DFT results

compound & space group & case & functional & remark & volume [Å³ per atom] & lab value \\
\hline
tetragonal SnPb$_4$Se$_5$ & I4/mmm & - & PET-OMAD-S (machine-learned potential) & - & 28 & - \\
rock salt AgCl & - & biaxial ε$_∥$ = +1.6%, (111) plane & DFT (PBEsol) & - & 20 & unstrained AgCl (Fm-3m): volume = 21.33 Å³/atom (diffraction) \\
Pb5S2SeTe2 & R3m & - & DFT (LDA) & - & 29 & - \\
InSb & Immm & -1.5% biaxial strain in the (100) plane & DFT (PBEsol) & - & 26 & unstrained InSb (F-43m): volume = 33.85 Å³/atom (diffraction) \\
monoclinic WNbS$_2$Se$_2$ & Cm & - & GFN1-xTB (tight binding) & - & 17 & - \\
Cr2SeTe & Pmn21 & +2.4% uniaxial strain along [100] & MACE-MPA-0 (machine-learned potential) & doubtful & 22 & - \\
monoclinic PdPt$_3$Ge$_2$Si$_2$ & Pm & pressurized to 2 GPa & DFT (LDA) & - & 15 & - \\
tetragonal TiHfPb$_2$O$_6$ & P4/mmm & - & DFT (PBEsol) & - & 13 & - \\